KLiMnS2 in I-4m2
functional: DFT-PBEsol
remark: not the ground state
atomic volume: 20.8 Å³/atom

Ba2RuNbO6 in P4/mmm
functional: CHGNet 0.3.0 (machine-learned potential)
atomic volume: 14.0 Å³/atom

B6P in R-3m
functional: DFT-PBE
atomic volume: 8.8 Å³/atom

ordered MgS0.75Te0.25 in Pm
functional: DFT-r2SCAN
atomic volume: 25.0 Å³/atom

SnSi2CGe2 in P3m1
functional: PET-MAD-S 1.6+D3(BJ) (machine-learned potential)
atomic volume: 19.2 Å³/atom

Sn2AsF in Pmn21
functional: DFT (LDA)
atomic volume: 23.6 Å³/atom

LiPd2Sb in Fm-3m
functional: PET-MAD-S 1.6 (machine-learned potential)
atomic volume: 16.0 Å³/atom

VCoSi in Amm2, +1.5% isotropic strain within the (001) plane
functional: PET-MAD-S 1.6 (machine-learned potential)
atomic volume: 11.8 Å³/atom
measured: unstrained VCoSi (Pnma): volume = 12.23 Å³/atom (293 K, diffraction)

CaFCl in F-43m
functional: DFT (LDA)
atomic volume: 18.3 Å³/atom
measured: CaFCl (P4/nmm): volume = 17.23 Å³/atom (diffraction)

pyrochlore Cd2Ta2O7
functional: MACE-MPA-0 (machine-learned potential)
atomic volume: 13.3 Å³/atom
measured: volume = 12.71 Å³/atom (diffraction)

Sr2LaTaN4 in C2/m
functional: DFT-PBEsol
atomic volume: 15.5 Å³/atom

ordered Cd0.6Zn0.4O in R-3m, +2% [0001] uniaxial strain
functional: DFT-r2SCAN
atomic volume: 11.7 Å³/atom